Calculated properties

formula	symmetry	system	functional	result	measured
Pb3GeSe4	R-3m	on the lattice of Pb3SnSe4	r2SCAN	calculated smallest direct gap 0.612 eV	-
C2N4O4S3	C2/c	at 3 GPa	HSE06+D3(BJ)	calculated smallest direct gap 2.521 eV; hole mass (harmonic mean over directions) 1.911 m_e	-
TiNiPb	F-43m	on the lattice of TiPtPb	SCAN	calculated smallest direct gap 1.093 eV	-
CdHgZn3Te5	R3m	-	LDA	calculated smallest direct gap 0.422 eV	-
SrO2	I4/mmm	at p = 9 GPa	MVS	calculated smallest direct gap 3.322 eV	-
YTaN2O	Fmmm	-	AM05	calculated smallest direct gap 1.110 eV	YTaN2O (alloy, Pnma): band gap 2.1 eV (diffuse reflectance)
C8H8N2O2	C2/c	at p = 3 GPa	r²SCAN+rVV10	calculated smallest direct gap 2.788 eV	-
KTlO	C2/m	uniaxial strain ε = +0.8% along [100]	HSE06	calculated smallest direct gap 2.567 eV	-
Ba6MoWO12	R-3	-	DD-PBE0	calculated smallest direct gap 4.643 eV	-
H8NC3Cl	P21/c	-	HSE06	calculated smallest direct gap 7.129 eV; hole mass (harmonic mean over directions) 3.308 m_e	-
Na2LiCa6N3Se3	C2/m	-1.5% biaxial strain parallel to (100)	mBEEF	calculated smallest direct gap 1.208 eV	-
HfZrTiSe6	P312	+1.5% biaxial strain in the (0001) plane, other dimensions held	vdW-DF-cx	calculated smallest direct gap 0.694 eV	-
ferroelectric orthorhombic ZrO2	-	shear strain of +4.5% between the [010] and [100] directions	HSE06	calculated smallest direct gap 5.694 eV; energy relative to the unstrained cell 8.825 meV/atom; shear stress 5.474 GPa	unstrained ZrO2 (monoclinic, P21/c): smallest direct gap 5.3 eV (electron energy loss spectroscopy)
SiSe2	P21/c	uniaxial strain ε = -2% along [010]	PBE0-1/3	calculated smallest direct gap 4.495 eV	-
K3Rb3H4F2	C2	-	BLYP+D3	calculated smallest direct gap 3.816 eV	-
LiAcFeH6	P3m1	-1% uniaxial strain along [0001]	B3LYP	calculated smallest direct gap 3.123 eV	-